Simulation summary

Task: estimate the r2SCANh result for A15 Mo₃Al.
Answer: formation energy -0.27 eV atom⁻¹

Task: estimate the DFT (LDA) result for LaV₂Al₂₀ (space group Fd3̄m).
Answer: formation energy -0.22 eV atom⁻¹

Q: What does PBE0 give for YNiSi3 (space group Cmmm)?
A: The formation energy is -0.73 eV atom⁻¹.

Experiment gives ZrAl3 (I4/mmm) a formation enthalpy of -0.5348 eV/atom (D023 tetragonal (tI16), 298 K, solution calorimetry in liquid Al).
Task: estimate the optB86b-vdW result for D023 zirconium trialuminide (space group I4/mmm).
Answer: formation energy -0.50 eV atom⁻¹